Crystal	Symmetry	Case	Functional	Remark	Result	observed
monoclinic Ag3NbPdPt	Pm	-	PET-MAD-S 1.6 (machine-learned potential)	-	volume 16.6 Å³ per atom	-
rhombohedral C4Nb2TaW	R3m	-	DFT (PBEsol)	-	volume 10.8 Å³ per atom	-
hexagonal AlGa3Sr2	P-6m2	neutral vacant Sr site, 24-atom supercell, elemental reference states	DFT (r2SCAN)	-	defect formation energy 3.48 eV	-
rhombohedral In3MnS8Zn2	R-3m	-	OFR2	-	net moment 0.29 μB per atom	-
tetragonal InIr4Se8	I-4m2	Pt atom occupying an Ir lattice site, 1 of 8 replaced	optB88-vdW	-	density of states within about 0.4 eV of the Fermi level 0.437 states/eV per atom	-
tetragonal BiIn2P	I-42d	Sn atom occupying a Bi lattice site, 1 of 8 replaced	DFT (PBEsol)	doubtful	net spin moment of the cell 0.416 μB; largest spin moment on one atom 0.053 μB	-
tetragonal Cu3InSe4	I-42m	(100) surface plane, 14.0 Å thick	DFT (PBEsol)	-	surface energy 0.72 J/m²	-
tetragonal AlPt3	P4/mbm	-	DFT (r2SCAN)	-	lattice constant a 5.473 Å; lattice constant c 7.876 Å	a = 5.465, c = 7.804 Å (GaPt3 type, powder XRD with LaB6 standard)
K5AuP2	R-3m	(11-20) surface, 11.1 Å film	DFT (PBEsol)	-	electron affinity 2.04 eV	-
cubic AsCrTe	P213	(001) surface plane, 6.3 Å thick	DFT (PBEsol)	-	work function 4.58 eV	-
tetragonal GePb4Se5	I4	(110) surface plane, 13.4 Å thick	hybrid DFT (HSE06)	-	electron affinity 3.20 eV	-
trigonal AlGeO3	P-31m	(11-20) surface plane, 4.8 Å thick	DFT (r2SCAN)	-	ionization potential 7.64 eV	-
tetragonal AuOY	P4/nmm	-	DFT (PBEsol)	-	elastic constant C44 17.85 GPa; Poisson's ratio (Hill average) 0.350; longitudinal speed of sound in a polycrystal 3.839 km/s; transverse speed of sound in a polycrystal 1.843 km/s; elastic Debye temperature 238.5 K	-
MgScZr2	-	slab model of the (110) surface, thickness ~9 Å, Cd replacing the outermost Mg atoms	HISS+SOC	-	work function 3.47 eV	-
chalcopyrite zinc silicon arsenide	-	Pt atom occupying a Zn lattice site, 1 of 10 replaced	AK13	doubtful	calculated widest gap near the Fermi level 0.903 eV	undoped ZnSiAs2 (I-42d): band gap 1.7 eV
monoclinic CGe2La2Ru2	C2/m	S atom occupying a C lattice site, 1 of 4 replaced	r²SCAN+SOC	-	substitution energy -1.57 eV	-
tetragonal Ge2PdZr2	P4/mbm	-	PBEsol+DMFT	-	largest lasting moment of a d shell in the paramagnet 0.026 μB; largest instantaneous moment of a d shell 0.787 μB	-
Mg4PdAl	I422	(100) surface, 6.7 Å film	r²SCAN+rVV10	-	work function 3.36 eV	-
orthorhombic Hf3In2Mg2Zr	Fmmm	-	DFT (r2SCAN)	-	energy of formation -0.14 eV per atom	-
rhombohedral CScSeY	R3m	-	EV93	doubtful: the gap is so narrow that the bands may be inverted	hole mass (harmonic mean over directions) 0.467 m_e	-
hexagonal Ga3Mg3Ru2	P-62m	neutral vacant Ru site, cell size N_atoms = 24	WC	-	density of states within about 0.4 eV of the Fermi level 0.453 states/eV per atom	-
monoclinic GeNi5PtSi5	Pm	-	DFT (r2SCAN)	-	lattice constant a 5.648 Å; lattice constant b 3.324 Å; lattice constant c 7.810 Å	-
monoclinic Cu2Y3Zn4	C2/m	(110) surface plane, 7.9 Å thick	WC	doubtful: it includes the strain energy of another functional's geometry	surface energy 1.39 J/m²	-
hexagonal Ga3Ni2RhZr3	P-62m	(10-10) surface plane, 12.0 Å thick	HISS	doubtful: it includes the strain energy of another functional's geometry	surface energy 2.41 J/m²	-
tetragonal AlCaPt2Sc	I-4m2	(100) surface plane, 8.3 Å thick	r²SCAN+SOC	-	surface energy 1.22 J/m²	-
orthorhombic Hf3Se	Cmcm	(010) surface plane, 10.2 Å thick	PET-OMat-S (machine-learned potential)	-	surface energy 1.67 J/m²	-
tetragonal stannic oxide	P42/nmc	-	rigid-ion Morse (force field)	-	volume 11.8 Å³ per atom	SnO2 (P42/mnm): volume 11.92 Å³/atom (diffraction)
trigonal Hf3S2Se8Sn2	P-3m1	Ga atom occupying a Sn lattice site, 1 of 6 replaced	SevenNet-0+D3(BJ) (machine-learned potential)	-	substitution energy -0.04 eV	-
orthorhombic AuIr2Zn4	Cmmm	neutral vacant Au site, 28-atom supercell, elemental reference states	rMS-RPBEl	doubtful: it includes the strain energy of another functional's geometry	defect formation energy 0.58 eV	-
tetragonal NNiSiSr	P4/nmm	C atom occupying a N lattice site, 1 of 8 replaced	DFT (PBEsol)	-	density of states within about 0.4 eV of the Fermi level 0.349 states/eV per atom	-
monoclinic AuBaSbTe3	P21/m	(010) surface plane, 11.1 Å thick	DFT (r2SCAN)	-	ionization potential 4.53 eV	-
orthorhombic CoRuSi2Ti2	Pmn21	(100) surface plane, 7.6 Å thick	DFT (PBEsol)	-	work function 4.50 eV	-